Calculated properties

- triclinic CdAg2GeSe4 (space group P1): DFT (PBEsol) theoretical density 5.782 g/cm^3, mean nearest-neighbour distance 2.469 Å, lattice parameter a 7.206 Å, lattice constant b 7.220 Å, lattice constant c 8.373 Å
- L10 FeNi (space group P4/mmm): DFT (PBEsol) atomic volume 10.8 Å³/atom; vs lab value: volume 11.49 Å³/atom (diffraction)
- MoSe2, sheet, with the lattice vectors of MoS2: DFT (PBE) (remark: without LO-TO splitting) highest phonon wavenumber at q = 0 (without LO–TO splitting) 352 cm^-1
- ordered ZrTe1.5Se0.5, sheet: DFT (PBE) DOS within ~0.2 eV of E_F 0.217 states/eV per atom
- ScAlN2 (space group Imma): DFT (PBEsol) relative energy vs. P4/mmm ordering -50.89 meV/atom
- trigonal TaTiN2 (space group P3m1): DFT (PBEsol) theoretical density 8.646 g/cm^3, mean nearest-neighbour distance 1.964 Å, lattice parameter a 3.160 Å, lattice constant c 5.703 Å, average Ta-site bond length (4 nearest neighbors) 2.072 Å
- 2H-SnS2: DFT-LDA computed band-gap energy 1.02 eV; vs lab value: band gap 2.2 eV (298 K, direct)
- monoclinic Sn2Cu3In2Pd (space group Pm), with the lattice vectors of PdAg2Cu3Sn2: DFT (PBE) DOS within ~0.2 eV of E_F 0.365 states/eV per atom
- orthorhombic FeLi2O3 (space group Cmc21): PET-OMat-S (machine-learned potential) Hill-averaged shear modulus G_H 22.08 GPa, isotropic Young's modulus in the Voigt–Reuss–Hill (VRH) scheme 59.48 GPa, Poisson's ratio (Hill) 0.347, longitudinal wave velocity of the polycrystalline aggregate 5.674 km s⁻¹, v_t (polycrystal) 2.748 km s⁻¹, elastic-constant Debye temperature T_D 411.7 K
- PdSe2 (space group Pa-3), +3% biaxial strain in the (010) plane: rev-vdW-DF2 DOS within ~0.4 eV of E_F 0.585 states/eV per atom, strain energy 10.01 meV/atom, mean in-plane stress (negative in compression) 2.799 GPa
- rhombohedral CrCdSe2 (space group R3m): DFT (PBEsol) DOS within ~0.2 eV of E_F 0.524 states/eV per atom, mean carrier speed at the Fermi energy 2.958 10⁵ m/s, spin polarisation in the vicinity of the Fermi level 100 %, largest local spin magnetic moment μ_spin 3.580 μB
- alpha-quartz SiO2 (space group P3221): rSCAN (remark: doubtful: it includes the strain energy of another functional's geometry) ΔE relative to Imma -15.52 meV/atom
- monoclinic Al4Ni3Co (space group Pm): MACE-MPA-0 (machine-learned potential) ΔE_f -0.53 eV per atom
- trigonal ordered Ge0.25Si0.75O2 (space group P321), (0001)-plane biaxial strain: +2%, cell clamped out of plane: rigid-ion Morse (force field) (remark: doubtful) strain energy 7.029 meV/atom, mean in-plane stress (negative in compression) 3.223 GPa
- rhombohedral Al2BiTiO6 (space group R3), +1.5% shear deformation between [11-20] and [1-100]: DFT (PBEsol) net magnetic moment μ 0.10 Bohr magnetons per atom
- BeSiCSe, sheet, with the lattice vectors of BeSiCTe: PBE+D3(BJ) (remark: doubtful) ionization potential 4.98 eV
- rhombohedral Sb (space group R-3m), +2.4% biaxial strain in the (0001) plane: DFT (PBE) lattice parameter a 4.482 Å, lattice constant c 11.21 Å, theoretical density 6.222 g/cm^3, mean nearest-neighbour distance 2.985 Å, shortest Sb–neighbor distance in the first coordination shell 2.985 Å, longest center-to-vertex distance in the Sb coordination polyhedron 2.985 Å; vs lab value: unstrained Sb (arsenic structure, R-3m): a = 4.31, c = 11.279 Å (299 K, X-ray diffraction); unstrained Sb (metallic, hexagonal, R-3m): density 6.684 g/cm³
- orthorhombic AuIn2Sb3 (space group Imm2), with the lattice vectors of In2GaSb3: r2SCAN meta-GGA mean nearest-neighbour distance 2.721 Å, average Au-site bond length (4 nearest neighbors) 2.664 Å
- tetragonal NiIr2Fe (space group P4/mmm): DFT-LDA (remark: not the ground state) DOS within ~0.2 eV of E_F 1.312 states/eV per atom, mean carrier speed at the Fermi energy 3.018 10⁵ m/s, spin polarisation in the vicinity of the Fermi level 11.56 %, largest local spin magnetic moment μ_spin 2.509 μB
- orthorhombic AsCl3 (space group P212121), under uniaxial strain of -3% in the [001] direction: r2SCAN+D3(BJ) longest center-to-vertex distance in the Cl coordination polyhedron 2.198 Å, strain averaged over the two transverse directions 0.910 %
- tetragonal Na2Tl2PBr (space group P4mm): PET-MAD-S 1.6 (machine-learned potential) (remark: without LO-TO splitting) highest phonon wavenumber at q = 0 (without LO–TO splitting) 260 cm^-1
- tetragonal LaTeCl (space group P4/nmm), uniaxial [110] strain of -3.6%, laterally clamped: PET-OMat-S (machine-learned potential) strain energy 13.09 meV/atom, σ_uniaxial (tensile > 0) -4.299 GPa
- trigonal ordered Sn0.5Ge0.25Si0.25 (space group P3m1): PET-OMat-S (machine-learned potential) ΔE_f 0.10 eV per atom
- CaCdO2 (space group Pmma), on the lattice of CaPbO2: DFT (PBEsol) mean nearest-neighbour distance 2.416 Å, average Cd-site bond length (5 nearest neighbors) 2.444 Å